Benchmark for Er2Ge2O7 (P41212)

Volume. Calculations give 12.76 Å³/atom with r2SCAN meta-GGA. Experiment gives 12.88 Å³/atom (diffraction).

Density. Calculations give 7 g/cm³ with r2SCAN meta-GGA. Experiment gives 6.94 g/cm³ (single crystal, X-ray density, X-ray diffraction) and 6.99 g/cm³ (directly measured density).